DFT results

Calculations on Cd₂₁NiSe₂₂ (space group P1̄, no. 2) with DFT-HSE06 yield a density of 6.68 g/cm³ and an energy relative to competing phases of 163 meV per atom. Calculations on HgMo₃Te₃ (space group P6₃/m, no. 176) with DFT-r2SCAN yield a cell volume per atom of 28.2 Å³ per atom. Calculations on layered perovskite KLaO₄Ti with DFT-HSE06 yield a computed direct band gap of 4.25 eV, a computed band gap in the presence of spin-orbit coupling of 4.12 eV, a density of 4.86 g/cm³ and an energy relative to competing phases of -10 meV per atom. Measurements on it find a band gap of 4.09 eV (powder). With DFT-r2SCAN, we obtain for MgPd7Si2 (space group I4/mmm) a bulk modulus B of 161 GPa. Calculations on BaIrSi₃ (space group I4mm, no. 107) (compare: mixture) with LDA against the same mixture relaxed again yield a LDA energy relative to the mixture of competing phases of -31 meV per atom. With an estimate of Ce³⁺'s light (r2SCAN+U ΔSCF and a learned potential's force constants), we obtain for Ca₃CuLi₈N₁₂P₃Sr₃ (space group P2₁, no. 4) an estimated Ce³⁺ Stokes shift of 0.42 eV and an estimated bandwidth of each component of the Ce³⁺ emission doublet at 300 K of 277 meV. With DFT-r2SCAN, we obtain for N₆Zr₅ (131) (space group C2/m, no. 12) a surface formation energy of 1.30 J/m². With DFT-HSE06, we obtain for AsBeGeP (space group Cc, no. 9) a computed VBM–CBM gap of 1.39 eV. With r2SCAN+rVV10, we obtain for CsTi3InBi4 (space group P6/mmm) a bulk modulus B of 30 GPa. With DFT-r2SCAN, we obtain for Al₂C₅Cd₂Ti₉Tl₂ (space group R3m, no. 160) a ΔH_f of -0.66 eV atom⁻¹. With r2SCAN+rVV10, we obtain for Bi₇LaS₁₂ (space group P2₁/m, no. 11) a modulus of rigidity of 21 GPa and an elastic modulus of 54 GPa. With DFT-r2SCAN, we obtain for N₃PaSr₂ (space group Fddd, no. 70) a cell volume per atom of 17.3 Å³ per atom. With DFT-r2SCAN, we obtain for Ba2InVO6 (space group Fm-3m) a magnetization M of 0.00 μB/atom. With DFT-HSE06, we obtain for CdF₃Tl (space group P4/nmm, no. 129) a computed direct band gap of 4.27 eV. Calculations on Al₂₈MgO₄₂ (space group P3, no. 143) with PBE0 yield a ΔH_f of -3.10 eV atom⁻¹. With r2SCAN+D4, we obtain for GeSbBr (space group P-3m1) a density of 4.64 g/cm³ and an energy relative to competing phases of 113 meV per atom. Calculations on Cs12Ag5Bi6InBr36 (space group C2/m) with HSEsol yield a computed VBM–CBM gap of 1.79 eV. Calculations on Cs₄GeSi₂Sn (space group C2/c, no. 15) with r2SCAN+rVV10 yield a modulus of rigidity of 9 GPa and an elastic modulus of 22 GPa. Calculations on Cu2ZnAl3PS5 (space group P-4) with HSEsol yield a computed VBM–CBM gap of 2.69 eV. Calculations on CdInPTe (space group R3m) with r2SCAN+rVV10 yield a magnetization M of 0.00 μB/atom. With DFT-r2SCAN, we obtain for CPtV₂ (space group P6₃/mmc, no. 194) a modulus of rigidity of 128 GPa and an elastic modulus of 330 GPa. With DFT-HSE06, we obtain for LiN₅Sc₂Ti₂ (space group P4₁, no. 76) a ΔH_f of -1.72 eV atom⁻¹. Calculations on BN₄PZn₂ (100) (space group I4̄, no. 82) with DFT-r2SCAN yield a surface formation energy of 2.21 J/m². Calculations on SeSiTe (space group P2₁/c, no. 14) with G0W0 with spin-orbit coupling yield a computed VBM–CBM gap of 2.95 eV. Calculations on Ca4LaV3O13 (space group P-3) with r2SCAN+U yield a cell volume per atom of 14.0 Å³ per atom. Calculations on GeO₄Sr₂ (space group Fd3̄m, no. 227) with DFT-r2SCAN yield a ΔH_f of -2.48 eV atom⁻¹. With r2SCAN+rVV10, we obtain for the (321) surface of K2Cd3Te4 (space group Pnma) (remark: perhaps lowered by a distortion) a surface formation energy of 0.40 J/m². Calculations on SrIrO4 (space group P21/c) with DFT-r2SCAN yield a computed VBM–CBM gap of 0.80 eV. Calculations on portlandite (CaH₂O₂) with r2SCAN+rVV10 yield a density of 2.34 g/cm³, an energy relative to competing phases of -40 meV per atom and a cohesive energy of 4.57 eV atom⁻¹. In the lab, it shows a density of 2.24 g/cm³ (portlandite) and a cohesive energy of 2097.9 kJ/mol, or 4.3487 eV per atom (298 K, standard enthalpy of atomisation). With DFT-r2SCAN, we obtain for Ag₂Ba₃O₅Sc₂Te₂ (space group I4/mmm, no. 139) a ΔH_f of -2.55 eV atom⁻¹. Calculations on Be₄MgSe₅ (space group I4̄, no. 82) with r2SCAN+rVV10 yield a magnetization M of 0.00 μB/atom. With DFT-r2SCAN, we obtain for Li2WO4 (space group I-42d) a density of 4.95 g/cm³, an energy relative to competing phases of 18 meV per atom and a cohesive energy of 5.62 eV atom⁻¹.